Computed values

As measured, YAl3 (hexagonal, high-temperature) has a density of 3.6 g/cm³. According to PBEsol, L12 YAl₃ has a ρ_calc of 3.752 g cm⁻³, an average nearest-neighbor distance ⟨dNN⟩ of 2.984 angstrom, a lattice parameter along the a axis of 4.220 angstrom and an average distance from the Al site to its 12 nearest neighbors of 2.984 angstrom.

At the PBEsol level, monoclinic Al₄NPAs₂ (No. 8) ((001) biaxial strain, ε = -3%) shows an atomic volume of 18 Å3/atom.

Experiment gives unstrained MoN (P63mc) a volume of 10.01 Å³/atom (diffraction). According to PBE, MoN (P63/mmc) (+1% biaxial strain in the (0001) plane) has an atomic volume of 10 Å3/atom.

According to PBEsol, cubic Mg₄Te₃Se (No. 215) has a harmonic mean of the directional hole effective masses of 0.418 mₑ.

At the r2SCAN level, monoclinic aluminum tantalum bismuth oxide (Al₂TaBiO₈) (No. 3) shows a ΔEf of -2.6 eV per atom.

At the PET-OMAD-S (machine-learned potential) level, orthorhombic niobium vanadium selenide (NbVSe₅) (No. 31) (remark: doubtful: it relaxed to a cell whose proportions differ from the given one's by over 8%) shows a modulus of rigidity (Hill average) of 8.93 GPa, an E_VRH of 23.28 GPa, a Poisson's ratio (Voigt–Reuss–Hill average) of 0.303, a polycrystalline longitudinal elastic wave velocity vl of 2.505 km s⁻¹, an isotropic aggregate VS of 1.331 km s⁻¹ and a Debye characteristic temperature from elastic data of 150.7 K.

At the PBE level, TlInAsI (Fmmm) (remark: doubtful) shows a D(E) averaged from about 0.2 eV below to about 0.2 eV above EF of 0.133 states/eV per atom.

According to PBE, orthorhombic Hg₄Te₃S (No. 65) (at the lattice parameters of Pb₄Te₃S) has an average nearest-neighbor distance ⟨dNN⟩ of 2.900 angstrom and a mean first-shell distance ⟨R⟩ for the Hg site of 3.090 angstrom.

At the PBEsol level, spinel ZnIn₂O₄ shows a calculated energy band gap of 1.1 eV.

When unstrained BaTiO3 (tetragonal perovskite, P4mm) is measured, the highest zone-centre phonon is 520 cm⁻¹ (powder, 300 K, Raman spectroscopy). According to SevenNet-0 (machine-learned potential), tetragonal BaTiO₃ ((100) biaxial strain, ε = -3%) (remark: without LO-TO splitting) has a highest optical phonon frequency at Γ of 557 cm^-1.

When ZnTe (F-43m) is measured, the band gap is 2.26 eV (298 K). At the GW (G0W0@PBEsol) level, zinc telluride (ZnTe) shows a calculated direct gap Eg,dir of 2.216 eV.

At the PBEsol level, monoclinic Ga₂Al₂SiO₈ (No. 12) ((001) biaxial strain, ε = -0.8%) shows a calculated energy band gap of 3.2 eV.

According to PET-OMat-S (machine-learned potential), orthorhombic ZnAuAg₂ intermetallic (No. 25) has a ΔEf of -0.1 eV per atom.

At the PBEsol+SOC level, cubic MgLiBi intermetallic (No. 216) shows a ΔEf of -0.3 eV per atom.

At the PBEsol level, cubic barium iron niobium oxide (Ba₂FeNbO₆) (No. 225) shows a bulk elastic modulus of 150 GPa.

At the r2SCAN level, rhombohedral yttrium indium oxide (YInO₃) (No. 155) shows an electron effective mass of 0.35 mₑ.

According to PBEsol, orthorhombic cobalt copper silicide (CoCuSi₂) (No. 26) ((001) biaxial strain, ε = +0.75%) (remark: doubtful) has a strain-induced change in total energy of 1.129 meV atom⁻¹.

At the MACE-MPA-0 (machine-learned potential) level, tetragonal lutetium hafnium tantalum oxide (LuHf₂TaO₈) (No. 82) shows an atomic volume of 12 Å3/atom.

At the PBE+U level, orthorhombic lithium strontium iron oxide (LiSr₂Fe₃O₆) (No. 69) shows a ΔEf of -2.0 eV per atom.

According to PBE, orthorhombic NbAg intermetallic (No. 51) has an atomic volume of 18 Å3/atom.

At the WC level, tetragonal CoNi₂GeAl₂ (No. 99) (under uniaxial strain of +2.4% in the [110] direction) shows a total magnetic moment per atom of 0.1 μB/atom.

According to PBE+D3(BJ), AlBAs2 (P-6m2) has a ρ_calc of 3.479 g cm⁻³, an average nearest-neighbor distance ⟨dNN⟩ of 2.191 angstrom, a lattice parameter along the a axis of 3.795 angstrom, a lattice constant c of 7.180 angstrom and an average distance from the As site to its 3 nearest neighbors of 2.191 angstrom.

At the PBE level, rocksalt ScSb (No. 225) (remark: without LO-TO splitting) shows a highest optical phonon frequency at Γ of 208 cm^-1.

According to PBEsol, tetragonal Sr₂Pb₂ZrSnTi₂O₁₂ (No. 107) ((110) biaxial strain, ε = -3%) (remark: doubtful) has an electron effective mass of 0.70 mₑ.

According to PBEsol, trigonal Hg₃SeTe₂ (No. 156) (at the lattice parameters of Cd₃SeTe₂) has a calculated energy band gap of 0.0 eV.

At the RPBE level, rutile SnO₂ (No. 136) ((001) biaxial strain, ε = -3%) shows a lowest zone-center optical phonon frequency (negative if imaginary) of 88.47 cm^-1.

According to PBEsol, a sheet of SnSe (-2% biaxial strain in its plane) has a calculated direct gap Eg,dir of 0.653 eV.

According to PBE0@PBE, orthorhombic tin silicide (SnSi₅) (No. 44) (under 1 GPa) has a calculated energy band gap of 1.5 eV.

At the MACE-MPA-0 (machine-learned potential) level, tetragonal lead hafnium niobium oxide (Pb₂HfNbO₆) (No. 123) shows a lowest zone-center optical phonon frequency (negative if imaginary) of -84.52 cm^-1.

At the PBEsol level, Al8O8TeSe3 (C2/m) (at 5 GPa) (remark: doubtful) shows a D(E) averaged from about 0.4 eV below to about 0.4 eV above EF of 0.043 states/eV per atom.

At the GW (G0W0@PBE) level, trigonal magnesium zinc selenide (MgZnSe₂) (No. 156) shows a calculated direct gap Eg,dir of 2.894 eV.

At the PET-OMAD-S (machine-learned potential) level, Ge6Sn2Se7Te (Pm) (remark: without LO-TO splitting) shows a highest optical phonon frequency at Γ of 189 cm^-1.